DFT results

1. 2H delafossite AuAlO2: HSE06 calculated bandgap 1.71 eV
2. In2Al (space group I4/mcm, no. 140): HSEsol calculated bandgap 0.00 eV
3. Hf2WCu (space group P4/mmm, no. 123): LDA calculated bandgap 0.00 eV
4. Zr3Ti3SiAs2 (space group P-62m): r2SCAN calculated bandgap 0.00 eV
5. MgO (space group I4/m, no. 87): HSE06 calculated bandgap 4.94 eV [observed: MgO (Fm-3m): band gap = 7.7 eV (direct, optical)]
6. Hf3ZrN2 (space group Amm2), on the lattice of ZrTi3N2: HISS calculated bandgap 0.00 eV
7. NbHfTaC3 (space group Imm2, no. 44): r2SCAN calculated bandgap 0.00 eV
8. ScCu2YO4 (space group P-3m1, no. 164): v2-sregTM calculated bandgap 2.46 eV
9. TiCu3 (space group Fm-3m, no. 225): r2SCAN calculated bandgap 0.00 eV
10. Nb5Ni (space group Cmmm, no. 65), (001) plane strained biaxially by +2%, remaining dimensions unchanged: HSE06 calculated bandgap 0.00 eV
11. HfTiN2S (space group I4mm, no. 107): PBEsol+DMFT calculated bandgap 1.48 eV
12. YVO4 (space group P2/c, no. 13), using the InVO4 cell parameters: HSE12s calculated bandgap 4.02 eV [observed: unstrained YVO4 (zircon, I41/amd): band gap = 3.8 eV (single crystal, optical absorption and reflectance)]
13. wurtzite ZnSe (space group P63mc, no. 186): PBEsol calculated bandgap 1.27 eV [observed: band gap = 2.8 eV (wurtzite)]
14. WPtCd (space group P4/nmm): HISS calculated bandgap 0.00 eV
15. Sr4As2N (space group I4/mmm, no. 139): HISS calculated bandgap 0.00 eV
16. NiSnF6 (space group R-3, no. 148), under uniaxial strain of -3% in the [0001] direction: DD-r2SCANH calculated bandgap 8.53 eV
17. LT-ZrMo2O8: HSE06 calculated bandgap 4.65 eV
18. BaLaV2O5 (space group P4/mmm, no. 123): HSE06 calculated bandgap 0.00 eV
19. AgPtNiZn (space group I-4m2, no. 119): HSE12 calculated bandgap 0.00 eV
20. In2AlPSb2 (space group Cm, no. 8), at 2 gigapascals: HSE06 calculated bandgap 1.12 eV
21. Na3Ag3Sb2 (space group R-3m): HSE06 calculated bandgap 0.77 eV
22. CuZn2GaS4 (space group I-4, no. 82): PBEsol+U calculated bandgap 1.72 eV
23. SrAlInSnO6 (space group R3, no. 146), biaxial ε∥ = -2%, (11-20) plane: HSE06 calculated bandgap 4.58 eV
24. HfTiGe2C4 (space group P3m1, no. 156), using the HfTiSi2C4 cell parameters: DD-PBE0 calculated bandgap 1.67 eV
25. YMg5Pd3Zn3 (space group Imm2): r2SCAN calculated bandgap 0.00 eV
26. rhombohedral WS2, under +4.5% shear between [1-100] and [11-20]: HSE06+D3(BJ) calculated bandgap 1.56 eV [observed: unstrained WS2 (3R, R3m): optical gap = 2.07 eV]
27. CaAg2GeSi (space group I4mm, no. 107): HSE12+SOC calculated bandgap 0.00 eV
28. SrLaAg2As2 (space group P-3m1, no. 164): SCAN calculated bandgap 0.00 eV
29. SrMg2Bi2 (space group I4/mmm, no. 139), biaxial ε∥ = +2%, (001) plane: HSE06 (remark: doubtful: the gap is so narrow that the bands may be crossed or inverted) calculated bandgap 0.14 eV
30. In2AlGaN3Sb (space group Cm, no. 8): TPSS calculated bandgap 0.00 eV
31. CsZnSbBr5Cl (space group P1, no. 1): DD-r2SCANH calculated bandgap 4.91 eV
32. Hf2ZrNbN4 (space group P4mm, no. 99): PBEsol+DMFT calculated bandgap 0.00 eV